{"formula": "rocksalt ScN", "case": "biaxially strained by +0.75% in the (001) plane", "xc": "PBEsol", "remark": "without LO-TO splitting", "highest zone-center phonon [cm-1]": 319, "experimental value": "ScN (Fm-3m): highest zone-centre phonon = 340.7 cm⁻¹ (film, spectroscopic ellipsometry)"}
{"formula": "HfSiC₂", "sg": "P3m1", "xc": "PBEsol", "remark": "without LO-TO splitting", "highest zone-center phonon [cm-1]": 785}